Simulation summary

Crystal & Space group & Case & lab value & Functional & Remark & Average volume per atom [A^3/atom] \\
\hline
GaAu$_{2}$Mg & P6$_{3}$/mmc, hexagonal & - & volume 17.91 Å³/atom (297 K, diffraction) & DFT-r2SCAN & - & 18.1 \\
CMo$_{2}$ & P-3m1, trigonal & - & - & AM05 & - & 12.2 \\
hafnium diantimonide & P4/nmm, tetragonal & - & HfSb2 (Pnnm): volume 24.00 Å³/atom (diffraction) & MS-B86bl & - & 23.8 \\
orthorhombic SnPd & - & - & volume 18.74 Å³/atom (diffraction) & DFT-PBEsol & - & 19.0 \\
TiHfN & P2/m, monoclinic & - & - & DFT-PBEsol & - & 13.6 \\
PbSnCo$_{2}$Mn$_{2}$Zr$_{2}$ & P-4m2, tetragonal & 1/1 superlattice & - & PET-OMat-S (machine-learned potential) & not the ground state & 15.8 \\
Sn$_{3}$In$_{3}$Ni$_{4}$ & P2/c, monoclinic & 2/2 superlattice & - & DFT-r2SCAN & - & 17.9 \\
TmCsO$_{2}$ & R-3m, rhombohedral & - & - & DFT-PBEsol & - & 17.6 \\
CoNiPdInSb & Pmm2 & 1 + 1 superlattice & - & DFT-PBEsol & - & 16.1 \\
CuPdPtCo$_{2}$Si & Pmm2, orthorhombic & 3/3 superlattice & - & MACE-MPA-0 (machine-learned potential) & - & 14.6 \\
Sn$_{2}$Co$_{2}$Cu$_{2}$AuAg & Pmmm, orthorhombic & 1/1 superlattice & - & HISS & - & 14.7 \\
AuCuNi$_{4}$ & P-3m1, trigonal & 1/1 superlattice & - & DFT-PBEsol & - & 11.9 \\
CoNiPt2 & Pmmm & 4 + 4 superlattice & - & DFT-PBEsol & - & 12.9 \\
Zn$_{2}$Ni$_{2}$Ge & P-3m1, trigonal & - & - & DFT-HSE06 & - & 13.6 \\
ZnCdCa$_{2}$Se$_{4}$ & Pmm2, orthorhombic & - & - & DFT-HSE06 & - & 30.5 \\
SnNi$_{2}$Co$_{2}$U & Imm2, orthorhombic & 1/1 superlattice & - & DFT (LDA) & - & 13.3 \\
AgYTe$_{2}$ & P-3m1, trigonal & - & - & DFT-HSE06 & - & 28.8 \\
PtTaSe$_{3}$Te & P3m1, trigonal & - & - & r²SCAN+D3(BJ) & - & 23.4 \\
Co$_{2}$Nb & Fd-3m, cubic & - & volume 12.95 Å³/atom (diffraction) & DFT-PBEsol & - & 12.2 \\
nickelous oxide & P4$_{2}$/mmc, tetragonal & - & NiO (Fm-3m): volume 9.12 Å³/atom (diffraction) & DFT-r2SCAN & - & 9.6 \\
PbBaBr & R-3m, rhombohedral & - & - & SevenNet-l3i5 (machine-learned potential) & - & 39.7 \\
GaAlTe$_{2}$ & P4/nmm, tetragonal & 2/2 superlattice & - & DFT-r2SCAN & - & 25.1 \\
Ga$_{2}$Cu$_{2}$ZrHf & P-6m2, hexagonal & 2/2 superlattice & - & DFT (LDA) & - & 15.5 \\
Bi$_{2}$Pt$_{4}$CaBaSb$_{2}$ & Pm, monoclinic & 1/1 superlattice & - & DFT-r2SCAN & - & 24.6 \\
3C-germanium carbide & - & - & - & GFN1-xTB (tight binding) & - & 12.4 \\
Sc$_{4}$CdMgO$_{2}$ & R-3m, rhombohedral & 2/2 superlattice & - & SevenNet-l3i5 (machine-learned potential) & doubtful: it relaxed to a cell whose proportions differ from the given one's by over 8% & 17.0 \\
AgRu$_{4}$MoNbTi & P4/mmm, tetragonal & 1/1 superlattice & - & DFT-PBEsol & - & 14.8 \\
GaAlN$_{2}$ & P3m1, trigonal & 2/2 superlattice & - & PET-MAD-S 1.6 (machine-learned potential) & - & 10.9 \\
FrKAg2Te2 & P-3m1 & - & - & DFT-r2SCAN & - & 35.3 \\
zircon-type lutetium vanadate & I4$_{1}$/amd, tetragonal & - & volume 12.80 Å³/atom (298 K, diffraction) & DFT-r2SCAN & - & 12.8 \\
Al2Se3 & Imm2 & - & Al2Se3 (Cc): volume 24.63 Å³/atom (diffraction) & r²SCAN+D4 & - & 24.9 \\
AlPdMg$_{2}$ & P6$_{3}$/mmc, hexagonal & - & - & DFT-HSE06 & - & 18.0 \\